Simulation summary

PBEsol gives Sn2FeMn5 in Amm2 (at 15 GPa) a lattice constant a of 4.136 Å, a lattice constant b of 5.231 Å, a lattice constant c of 9.059 Å, a density of 9.623 g/cm³ and a mean distance to the nearest neighbour of 2.449 Å.

In experiments on BN (P63/mmc), the Young's modulus is 33.73 GPa (α, ceramic, 298 K, hot-pressed, perpendicular to pressing direction) and the Poisson's ratio is 0.23 (hexagonal). In experiments on BN (zincblende, F-43m), the shear modulus is 399 GPa (single crystal, Brillouin scattering). GFN1-xTB (tight binding) predicts that h-BN in P63/mmc has a shear modulus (Hill average) of 79.68 GPa, a Young's modulus (Hill average) of 197.6 GPa, an energy relative to the P-6m2 structure of -0.34 meV/atom and a Poisson's ratio (Hill average) of 0.240.

MACE-MPA-0 (machine-learned potential) gives HfNb2TiO8 in Cmm2 a shear modulus (Hill average) of 73.76 GPa, a Young's modulus (Hill average) of 196.6 GPa, a Poisson's ratio (Hill average) of 0.332, a longitudinal speed of sound in a polycrystal of 6.884 km/s, a transverse speed of sound in a polycrystal of 3.450 km/s and an elastic Debye temperature of 502.4 K.

Stillinger-Weber (force field) gives Zn5CdS6 in Cm a volume of 20.6 Å³/atom.

GLLB-SC predicts that Ba2CaWO6 (barium calcium tungstate) in I4/m (+2.4% biaxial strain in the (110) plane, other dimensions held) (remark: doubtful) has a mean electron effective mass of 1.30 m_e.

Measurements on CrF2 (P21/c) find a = 3.505 Å (diffraction cell quoted from ICSD 31827, on the paper's own axes) and a density of 3.79 g/cm³ (monoclinic). PBE+D3(BJ) predicts that CrF2 in P21/c has a lattice constant a of 3.604 Å, a lattice constant b of 4.672 Å, a lattice constant c of 5.514 Å, a density of 3.761 g/cm³, a mean distance to the nearest neighbour of 1.978 Å and a β of the conventional cell of 121.1 °.

SevenNet-l3i5 (machine-learned potential) gives CaF2-type cobalt disilicide (-2% biaxial strain in the (001) plane) a lowest optical phonon at the zone centre (negative if imaginary) of 276.6 cm⁻¹.

PBEsol gives Al3Ta3C5 in P63/mmc a formation energy of -0.31 eV/atom.

PET-OMat-S (machine-learned potential) predicts that SnSi6C7 in R3m (+3% biaxial strain in the (0001) plane) has an energy relative to the unstrained cell of 28.27 meV/atom and a mean in-plane stress, positive in tension of 12.59 GPa.

PBEsol gives Ga4N3As in R3m a volume of 13.7 Å³/atom.

optB86b-vdW predicts that ZrMoN2 in P-3m1 (+3% biaxial strain in the (11-20) plane, other dimensions held) (remark: doubtful) has a mean Fermi velocity of 3.194 10⁵ m/s.

r2SCAN predicts that Ba3P in P63/mcm (at 4 GPa) has a change in volume of -36.37 %.

PBE0 predicts that Hf2BaSrO6 in Fm-3m has a calculated smallest direct gap of 5.991 eV.

Stillinger-Weber (force field) predicts that HgCd3Te2Se2 in Pm has a bulk modulus of 47 GPa.

LDA gives zinc-blende SiGe a shear modulus (Hill average) of 57.57 GPa, a Young's modulus (Hill average) of 140.7 GPa, an elastic constant C11 of 141.3 GPa, an elastic constant C12 of 55.81 GPa and an elastic constant C44 of 70.29 GPa.

PW91 gives NaLiCu2Se2 in P4mm (-3% uniaxial strain along [001]) an energy relative to the unstrained cell of 0.895 meV/atom and a uniaxial stress, positive in tension of -0.506 GPa.